Calculated properties

* Pd₂₀Sb₇(112̄0) slab (#148): r²SCAN+rVV10 work function φ 4.72 eV
* Ge2Se3 (R-3m): optB86b-vdW area-normalized exfoliation energy 27.3 meV/Å²
* CaZn3O4 (Pm-3m): NEVPT2 position of the ³T_2(³F) band of Ni²⁺ 0.931 eV, Ni²⁺ ³A_2 → ³T_1(F) transition energy 1.61 eV, ligand-field excitation energy to the ³T_1(P) state of nickel(II) 3.21 eV
* Mg₂Cd₂Te₃S (#5): HSE06 hybrid DFT calculated direct gap Eg^dir 2.32 eV, calculated band-gap energy (incl. SOC) 2.12 eV
* kesterite Cu₂BeSnSe₄: HSE06 hybrid DFT calculated direct gap Eg^dir 1.30 eV, calculated band-gap energy (incl. SOC) 1.23 eV, density ρ 5.45 g/cm³, ΔE vs. competing phases -3 meV per atom
* C₆O₃N₆ (#176), chlorine substituting for oxygen: the study of a defect in HSE06 (with r²SCAN+rVV10's lattice and size correction) donor level below the CBM (HSE06) 1.62 eV, HSE06 energy separation between the deepest defect level and the nearest band edge 1.62 eV
* K₃BiTe₃ (#198): HSE06 hybrid DFT calculated band gap Eg 2.15 eV
* monoclinic Dy₂O₃ (#12): r2SCAN meta-GGA average volume per atom 13.7 Å^3/atom; vs experiment: Dy2O3 (Ia-3): volume 15.01 Å³/atom (diffraction)
* TaNb (Cmmm), (010) surface: r2SCAN meta-GGA work function φ 4.71 eV
* wurtzite-stannite Cu₂MgSiS₄, sodium interstitial: the study of a defect in HSE06 (with r²SCAN's lattice and size correction) donor level below the CBM (HSE06) 0.69 eV, HSE06 acceptor ionisation energy of the defect, measured from the top of the valence band 2.43 eV, HSE06 energy separation between the deepest defect level and the nearest band edge 0.69 eV
* Ba₃In₂O₅Te (#123): HSE06 hybrid DFT calculated direct gap Eg^dir 0.70 eV, calculated band-gap energy (incl. SOC) 0.42 eV
* Cr₅N₆ (#193): r2SCAN meta-GGA maximum magnetic moment on an individual atom 2.24 μ_B, saturation magnetisation μ_0M_s 0.00 T, min(E_non-FM) − EFM -78 meV per magnetic atom
* Ba₂Cr₂Ti₄O₁₃(2 0 1̄) slab (#12): r²SCAN+U cation-site H₂O adsorption energy -1.42 eV, cation-site CO adsorption energy -0.86 eV, relative energy of adsorption ΔEad(CO) − ΔEad(H₂O) at a surface metal or metalloid ion 0.56 eV
* Ca₂Ti₃O₈ (#12): HSE06 hybrid DFT E_form -3.27 eV/atom
* WMo (Fd-3m): r2SCAN meta-GGA bulk modulus B0 297 GPa
* NbFeSb (F-43m): r2SCAN meta-GGA energy cost of the most favourable interchange of two atoms of different species 3.67 eV
* brookite TiO2 (Pbca): HSE06 hybrid DFT calculated direct gap Eg^dir 3.87 eV; vs experiment: band gap 3.2 eV (brookite)
* B1 CdSe: B3LYP E_form -0.57 eV/atom; vs experiment: CdSe (α, P63mc): formation enthalpy -141.9 kJ/mol (298.15 K, from vapour pressure at 813-1013 K, Knudsen effusion)
* LaGaTeO6 (P-31c): r2SCAN meta-GGA shear modulus 60 GPa, Young's modulus 158 GPa
* foordite SnNb₂O₆: HSE06 hybrid DFT calculated direct gap Eg^dir 2.61 eV
* Y₂Cd (#194): r2SCAN meta-GGA net magnetic moment μ 0.00 μB/atom
* AuPS (#62): r2SCAN meta-GGA calculated band gap Eg 0.18 eV
* Ti₃BiTe (#11): r2SCAN meta-GGA maximum magnetic moment on an individual atom 1.02 μ_B, saturation magnetisation μ_0M_s 0.00 T, abs((N_↑ − N_↓)/(N_↑ + N_↓)) at EF 0.00 %, min(E_non-FM) − EFM -19 meV per magnetic atom
* 1T-HfTe₂: r2SCAN meta-GGA E_form -0.99 eV/atom
* MgIn₂GeN₄ (#7): r2SCAN meta-GGA E_form -0.40 eV/atom
* AgCu₁₅Al₁₆Se₂₄S₈ (#1): B3LYP average volume per atom 22.2 Å^3/atom
* Zn₂GeSe₄(1 0 5) slab (#82): r2SCAN meta-GGA (remark: may be polar) γ_surf 0.55 J/m²
* tetragonal scheelite BiVO₄(1 0 1) slab: r2SCAN meta-GGA γ_surf 0.42 J/m²
* KLiS(101̄0) slab (#194): r2SCAN meta-GGA γ_surf 0.58 J/m²
* Ca4NF5 (Immm): HSE06 hybrid DFT net magnetic moment μ 0.00 μB/atom
* Pb₁₈MnTiO₂₂ (#79): HSE06+D3 (remark: the magnetic order is undecided) maximum magnetic moment on an individual atom 2.57 μ_B, saturation magnetisation μ_0M_s 0.05 T
* 2H-WSe₂, phosphorus substituting for selenium: derived from HSE06, and from a hydrogen-like model (on r²SCAN+rVV10's band mass), and from the study of a defect (r²SCAN+rVV10, against HSE06's band edges) formation energy ΔEf of the ionised P dopant at the VB maximum 1.30 eV